Simulation summary

IrIn2 intermetallic (Fddd), (0 1 0) face, 7.5-Å-thick slab by MACE-MPA-0 (machine-learned potential) -> surface energy 0.87 J/m^2
Zr2SnPtS8 (C2/m), sheet, 2 layers by PBE+D3(BJ) -> EA 5.26 eV
Sr2HfTiO6 (strontium hafnium titanium oxide) (Fm-3m) by PBEsol -> formation enthalpy -3.38 eV per atom
tausonite (SrTiO3), neutral Sr vacancy, 35 atoms/cell by PBE+U (remark: doubtful) -> total magnetization of the cell 1.997 μ_B
MnFeAl2F10 (C2/m) by PBE -> computed E_g 0.65 eV
CaMg3Se4 (calcium magnesium selenide) (Pm-3m) by LDA -> polycrystalline longitudinal sound velocity 5.393 km/s, polycrystalline transverse sound velocity 3.215 km/s, Debye temperature from elastic constants 382.5 K
MoS2 (molybdenum sulfide), neutral S-on-Mo antisite in a sheet, -2.4% in-plane biaxial strain, 36-atom supercell, S-rich conditions by RPBE (remark: doubtful: it includes the strain energy of another functional's geometry) -> formation energy E_f 4.36 eV
TaWS4 (tantalum tungsten sulfide) (Cm), sheet, thickness 1 layer by LDA -> near-Fermi-level density of states (DOS, window half-width ≈ 0.2 eV) 0.385 states/eV per atom
Hg1 Mg2 S1 Te3 Zn1 (Pmm2) by LDA -> hole eff. mass (directional harmonic avg.) 0.517 m₀, polycrystalline shear modulus in the Voigt-Reuss-Hill approximation 14.31 GPa, Young's modulus (Voigt–Reuss–Hill average) 39.03 GPa, ω_max(Γ) of the simulation cell 343.1 cm⁻¹, mixing enthalpy with respect to Pmm2 Mg2Hg2STe3 and Pmm2 Mg2Zn2STe3 -2.301 meV per atom, Poisson's ratio (Voigt–Reuss–Hill average) 0.364
Ti2FeCo intermetallic (P4/mmm) by AM05 -> near-Fermi-level density of states (DOS, window half-width ≈ 0.4 eV) 0.811 states/eV per atom, spin polarization near the Fermi level 23.65 %, maximum site-projected spin moment 0.703 μ_B
FeTa2O6 (P42/mnm) by r2SCAN -> magnetic moment 0.44 Bohr magnetons per atom
(1 0 0) o-HfO2 surface (Pca2_1), 10.5-Å-thick slab by HSE06@PBE -> ionization energy 8.30 eV
ordered AlP0.25As0.75 (Amm2), neutral P-on-As antisite (site 2 of 2), supercell size: 64 atoms, reference: pure elements by LDA (remark: doubtful: it includes the strain energy of another functional's geometry) -> formation energy E_f -0.22 eV
LaLuO3 (lanthanum lutetium oxide) (P3m1), (11-20) face, 3.8-Å-thick slab by PBE -> EA 1.65 eV
Ni2GaAs (nickel gallium arsenide) (Pmn2_1), (1 0 0) face, 5.2-Å-thick slab by PBEsol -> near-Fermi-level density of states (DOS, window half-width ≈ 0.2 eV) 0.688 states/eV per atom
Fe3Ni4 intermetallic (C2/m), (0 0 1) face, 11.6-Å-thick slab by PBE -> computed E_g 0.00 eV
KAg3Se2 (C2/m) by PBE -> atomic volume 24.9 A^3/atom [experimental value: volume 23.98 Å³/atom (diffraction)]
beta-Ge3N4, neutral N interstitial, 28 atoms/cell by HSE06 -> computed largest spacing between adjacent energy levels near the Fermi level 2.028 eV, computed highest occupied to lowest unoccupied eigenvalue gap 2.028 eV, total magnetization of the cell 1 μ_B, maximum site-projected spin moment 0.357 μ_B
Al2 As3 Ga2 Sb1 (Cmm2) by MACE-MPA-0+D3(BJ) (machine-learned potential) -> formation enthalpy -0.28 eV per atom
(1 0 1) rutile GeO2 surface (P4_2/mnm), 7.2-Å-thick slab by HSE06@PBE -> ionization energy 8.82 eV
(1 0 0) Hg1 Se4 Te1 Zn4 surface (Imm2), 8.4-Å-thick slab by AM05 -> EA 4.07 eV
Cd2HgS3 (cadmium mercury sulfide) (P3m1), neutral Cd vacancy (site 1 of 4), supercell size: 36 atoms, reference: pure elements by PBEsol -> formation energy E_f 3.74 eV
TaW3Mo2 intermetallic (Amm2) by PBE -> near-Fermi-level density of states (DOS, window half-width ≈ 0.4 eV) 0.461 states/eV per atom
Na3AgIn2 intermetallic (Fd-3m), Ge atom occupying an In lattice site, 1 out of 8 by AM05 -> near-Fermi-level density of states (DOS, window half-width ≈ 0.4 eV) 0.344 states/eV per atom
NaCl (sodium chloride), (1 1 0) face, 4.0-Å-thick slab by PET-MAD-S 1.6 (machine-learned potential) -> surface energy 0.35 J/m^2 [experimental value: NaCl (Fm-3m): surface energy 0.3 J/m² (single crystal)]
CdHgZnTe3 (cadmium mercury zinc telluride) (Imm2) by HSE06@PBE -> computed E_g 0.84 eV
ordered TaW0.5Mo0.5 (C2/m) by vdW-DF -> near-Fermi-level density of states (DOS, window half-width ≈ 0.4 eV) 0.687 states/eV per atom
AgCu5I6 (silver copper iodide) (Pm) by LDA -> formation enthalpy -0.30 eV per atom
(1 0 0) orthorhombic PdSn surface, 6.1-Å-thick slab by r2SCAN -> workfunction 4.35 eV
(0 0 1) bcc Fe surface, 14.2-Å-thick slab by PBE -> average distance from each atom to its closest neighbor 2.446 Å, separation of the film's two opposite outermost atomic planes 12.79 Å, shortest interatomic distance 2.438 Å
ordered Ga0.5Al1.5O3 (R3), Hg atom occupying a Ga lattice site, 1 out of 4 by PBEsol -> total magnetization of the cell 1 μ_B, maximum site-projected spin moment 0.178 μ_B
Cd2 S1 Se3 Sn2 (Pm), Ga atom occupying a Cd lattice site (next to 6 Se), doped with 25% gallium by rev-vdW-DF2 -> near-Fermi-level density of states (DOS, window half-width ≈ 0.4 eV) 0.188 states/eV per atom